First-principles data

ordered ZnSe₀.₅Te₀.₅ [#156], at 8 GPa by DFT-LDA (remark: without LO-TO splitting) → maximum zone-center phonon frequency (no LO-TO splitting) 263 cm⁻¹
Pb₃ZrTi₂O₉ [#6], +3% biaxial strain in the (010) plane by DFT-LDA → calculated bandgap energy 2.03 eV
Al₄HfTiC₅ [#160] by revTPSS → electronic density of states near the Fermi level (within about 0.4 eV) 0.168 states/eV per atom
Ni₃Ag₂CuSn₂ [#25], +1% biaxial strain in the (001) plane by MACE-MPA-0 (machine-learned potential) (remark: doubtful: it relaxed to a cell whose proportions differ from the given one's by over 8%) → volume per atom 15.2 Å^3/atom
InGa₄AlP₆ [#8], +0.5% biaxial strain in the (100) plane by DFT (PBEsol) → calculated minimum direct energy gap 1.272 eV
Fe₂AsBr [#166] by DFT (PBEsol) → formation energy per atom 0.17 eV atom⁻¹
HT-LiCoO₂ by MACE-MPA-0 (machine-learned potential) → B_0 146 GPa [lab value: bulk modulus 141 GPa (layered rhombohedral (O3), powder, 300 K, high-pressure synchrotron XRD)]
Al₆C₃O₂ [#166] by MACE-MPA-0 (machine-learned potential) → volume per atom 12.1 Å^3/atom
rock-salt ScS [Fm-3m] by DFT (r2SCAN) → volume per atom 17.7 Å^3/atom [lab value: volume 17.23 Å³/atom (diffraction)]
Fe3Si [Fm-3m], on the lattice of Fe3Al by TPSS → electronic density of states near the Fermi level (within about 0.2 eV) 0.779 states/eV per atom, mean magnitude of the group velocity on the Fermi surface 2.887 10⁵ m/s, spin polarization P close to the Fermi level -19.58 %, highest spin magnetic moment among all atomic sites 2.549 Bohr magnetons [lab value: unstrained Fe3Si (D03, Fm-3m): ordered moment 2.3 μB (for Fe, B site, approximate, neutron diffraction)]
Pt [Fm-3m] by WC+SOC → electronic density of states near the Fermi level (within about 0.2 eV) 1.583 states/eV per atom, mean magnitude of the group velocity on the Fermi surface 4.070 10⁵ m/s
WMoO₅ [#38], -1.5% biaxial strain in the (100) plane, other dimensions held by DFT (PBE) → mean nearest-neighbor separation 1.893 angstrom, distance from molybdenum to the closest atom in its first coordination shell 1.872 angstrom, longest Mo bond length in the first coordination shell 2.174 angstrom
ordered Mg₀.₂₅Cd₀.₅Zn₀.₂₅O [#8], at 20 GPa by DFT (PBEsol) → D_calc 7.724 g/cm^3, mean nearest-neighbor separation 2.109 angstrom, distance from zinc to the closest atom in its first coordination shell 2.069 angstrom, longest Zn bond length in the first coordination shell 2.083 angstrom, change in cell volume -27.22 %
ordered In₀.₅Ga₀.₅S₀.₅Te₀.₅ [#6], +0.8% biaxial strain in the (001) plane by DFT (PBE) → volume per atom 31.3 Å^3/atom
15R-SiC, +1% biaxial strain in the (0001) plane, other dimensions held by hybrid DFT (HSE06) → calculated minimum direct energy gap 4.284 eV [lab value: unstrained SiC (cubic, F-43m): smallest direct gap 6.0 eV (300 K)]
IrCuAl₂ [#186], +1.2% uniaxial strain along [1-100] by DFT (PBEsol) → volume per atom 14.5 Å^3/atom
In₂SbCl, nanosheet by DFT (PBEsol) (remark: doubtful) → IP 4.87 eV
Ba₆SnPbO₂ [#225] by SevenNet-0 (machine-learned potential) → G_Hill 15.83 GPa, E_VRH 42.22 GPa, elastic stiffness c11 61.18 GPa, elastic stiffness c12 32.72 GPa, elastic stiffness c44 17.00 GPa, VRH Poisson's ratio 0.333
HfSSe [#10], +1% uniaxial strain along [001] by PBE+D3(BJ) → longest S bond length in the first coordination shell 2.547 angstrom, mean strain normal to the load axis -0.168 %
Na₂CoGeO₄ [#31], spins ferromagnetic by WC → magnetic moment 0.38 μB per atom
IrSn4 [Ccce], -1.5% biaxial strain in the (001) plane by DFT (r2SCAN) → longest Ir bond length in the first coordination shell 2.766 angstrom, out-of-plane strain ε_⊥ for the (001) orientation 1.647 %
NaPVO₄ [#15] by PBE+U → unit-cell edge length a 6.128 angstrom, lattice parameter b 7.835 angstrom, cell parameter along the c axis 17.03 angstrom, ∠(a, c) of the conventional cell 98.50 degrees
ordered GeS₀.₂₅Se₀.₇₅ [#4], +2.4% uniaxial strain along [010] by rev-vdW-DF2 → unit-cell edge length a 7.601 angstrom, lattice parameter b 4.474 angstrom, cell parameter along the c axis 11.49 angstrom, D_calc 5.037 g/cm^3, mean nearest-neighbor separation 2.542 angstrom, distance from germanium to the closest atom in its first coordination shell 2.465 angstrom
ordered InP₀.₇₅As₀.₂₅ [#160] by RPBE → calculated minimum direct energy gap 0.346 eV